DFT results

According to MACE-MPA-0+D3(BJ) (machine-learned potential), SSb₂SeTe (R3m) has a volume of 27.0 Å³ per atom.
According to HSE06@PBE, an isolated sheet of BP (P6̄m2) (2 layers) has a calculated smallest direct gap of 1.134 eV. Experiment gives BP (F-43m) a smallest direct gap of 4.25 eV (film, photo- and electroreflectance).
According to DFT-PBEsol, the (11-20) surface of WSiC2 (P3m1) (6.2 Å film) has a mean distance to the nearest neighbour of 1.883 Å, a distance between the film's outermost nuclei of 4.909 Å and a shortest distance between two atoms of 1.800 Å.
At the DFT-PBE level, a (111)-oriented film of Ag (about 7 Å thick, with Fe for the outermost Ag) shows a mean distance to the nearest neighbour of 2.781 Å, a height between the outermost atoms of 4.415 Å and a distance from a replaced site to the nearest atom of the rest of the film of 2.781 Å.
At the DFT-PBEsol level, a (112̄0) slab of BN₂Sb (R3m) (4.3 Å film) (remark: doubtful: the cells may differ in a second way, such as a distortion that only some of them made, so their differences needn't come from the stated change) shows a mean distance to the nearest neighbour of 1.630 Å, a distance between the film's outermost nuclei of 3.595 Å and a shortest distance between two atoms of 1.447 Å.
According to DFT-PBE, a (101̄0) slab of wurtzite AlAs (10.4 Å film) has an ionization potential of 5.34 eV. In the lab, AlAs (F-43m) shows an ionisation energy of 6 eV.
According to DFT (LDA), FePdSi₂ (P2₁) (remark: doubtful: it includes the strain energy of another functional's geometry) has a formation energy of -0.52 eV per atom.
At the DFT (LDA) level, a (101) slab of Ca₃Cl₂Cu₂O₄ (I4/mmm) (3.8 Å film) shows a density of states within about 0.2 eV of the Fermi level of 0.309 states/eV per atom.
At the DFT-PBEsol level, a (110) slab of AuCoMn₂ (P4/mmm) (8.4 Å film) (remark: not the ground state) shows a surface energy of 1.87 J/m².
According to DFT-PBE, a substitutional vanadium impurity at the Hf site in ordered Hf₀.₂₅Ti₀.₇₅ (P4/mmm) (1 in 8) has a lattice constant a of 2.948 Å, a lattice constant c of 8.492 Å, a mean distance from the doped site to its 12 nearest neighbours of 2.996 Å and a change in volume per atom of -1.302 %.
According to PET-OMat-S (machine-learned potential), a substitutional Mn impurity at the vanadium site in FeN₂V (P4̄m2) (1 in 8) has a substitution energy of 0.92 eV.
At the PET-OMat-S (machine-learned potential) level, a substitutional S impurity at the Se site in CFe₂In₂Se (P4mm) (1 in 4) shows a substitution energy of -0.27 eV.